- Nb2S3Se in P3m1: GFN1-xTB (tight binding) (remark: without LO-TO splitting) highest phonon wavenumber at q = 0 (without LO–TO splitting) 342 cm⁻¹
- TaVO5 in P21/m, +2.25% shear strain between [010] and [001]: DFT (PBE) calculated band-gap energy 1.54 eV
- Al₈Ru₄Y in I4/mmm: DFT (PBE) calculated band-gap energy 0.00 eV
- zirconium ditelluride (ZrTe₂), 2D sheet: DFT (PBE) formation enthalpy -0.88 eV per atom
- ordered GeS₀.₅Se₀.₅ in Pmn2₁, +1.6% biaxial strain in the (010) plane: DFT-LDA reciprocal of the direction-averaged inverse hole effective mass 0.399 m_e
- barium metasilicate (BaSiO₃) in Amm2: MACE-MPA-0 (machine-learned potential) cell volume per atom 14.0 Å³/atom
- sodium metasilicate (Na₂SiO₃) in Cmc2₁, -1% biaxial strain in the (010) plane: DFT (PBEsol) unit-cell parameter a 10.44 Å, unit-cell parameter b 6.148 Å, c 4.771 Å, calculated density 2.647 g/cc, ⟨dNN⟩ 1.844 Å, shortest O–X distance (X in the first shell) 1.611 Å; vs experimental value: Na2SiO3 (Cmc21): a = 10.43, b = 6.02, c = 4.81 Å (diffraction, on the paper's own axes); unstrained Na2SiO3 (Cmc21): density 2.61 g/cm³ (298 K)
- BaFe₂LaO₆ in R32: DFT (PBEsol) formation enthalpy -2.27 eV per atom